compound  symmetry  case  theory  remark  result  expt.
In3Sn  Cmmm, no. 65  -  r²SCAN  -  formation enthalpy 0.1 eV/atom  -
L10 PtZn  -  biaxially strained by -2.4% in the (001) plane  GGA-PBE  without LO-TO splitting  ω_max(Γ) 197 cm⁻¹  -
Ti3TlC  Pm-3m, no. 221  -  rSCAN  -  D(E) averaged from about 0.2 eV below to about 0.2 eV above EF 0.761 states/eV per atom  -
YTaSe4  C2/c, no. 15  -  GGA-PBE  -  formation enthalpy -1.1 eV/atom  -
Li3La  Fm-3m, no. 225  -  GGA-PBE  -  D(E) averaged from about 0.2 eV below to about 0.2 eV above EF 1.235 states/eV per atom; average electron speed at the Fermi level 2.069 10⁵ m/s  -
ferroelectric lithium tantalate  R3c, no. 161  -  PET-OMAD-S (machine-learned potential)  -  mean atomic volume 10 Å³/atom  volume = 10.57 Å³/atom (293 K, diffraction)
InGaS3  C2/m  -  GGA-PBEsol  -  formation enthalpy -0.5 eV/atom  -
ordered Si0.5Ge0.25Sn0.25  Pm, no. 6  biaxially strained by +4.5% in the (010) plane  GGA-PBE  -  mean atomic volume 27 Å³/atom  -
manganese(II) iodide  -  two-dimensional crystal  GGA-PBEsol  -  magnetic moment per atom 0.0 Bohr magnetons per atom  -
Cu  Fm-3m  -  r²SCAN+rVV10  -  incompressibility 173 GPa  bulk modulus = 137 GPa (fcc, 298 K)
ordered Ba0.5Sr0.5ZrO3  Fm-3m, no. 225  P = 8 GPa  GGA-PBEsol  -  lattice constant a 8.195 Å; crystallographic density Dx 6.074 g/cm³; mean nearest-neighbour distance 2.219 Å; shortest Sr–neighbor distance in the first coordination shell 2.898 Å; longest Sr–neighbour distance in the first coordination sphere 2.898 Å; volume change -4.330 %  -
Mg6SeTe5  P3m1  +3.6% shear strain between [1-100] and [0001]  GGA-PBE  -  mean nearest-neighbour distance 2.751 Å; shortest Mg–neighbor distance in the first coordination shell 2.588 Å; longest Mg–neighbour distance in the first coordination sphere 2.824 Å  -
antimony selenide  Pnma, no. 62  (100) in-plane biaxial strain of +2.25%, no out-of-plane cell relaxation  HSE06@PBE  -  calculated bandgap 1.3 eV  unstrained Sb2Se3 (Pnma): band gap = 1.2 eV (300 K)
lead chloride  P6_3mc, no. 186  -  HSEsol  -  calculated bandgap 3.8 eV  PbCl2 (orthorhombic, Pnma): band gap = 4.86 eV (5 K, from n=1 and n=2 excitons, assumed hydrogenic, exciton series)
layered perovskite potassium tetrafluoronickelate(II)  -  -  LDA  -  largest local magnetic moment (spin contribution) 1.510 μ_B  ordered moment = 2 μB (K2NiF4 type, for Ni)
nickel monoaluminide  P2_13, no. 198  -  PET-OMAD-S (machine-learned potential)  -  mean atomic volume 12 Å³/atom  NiAl (Pm-3m): volume = 11.96 Å³/atom (diffraction)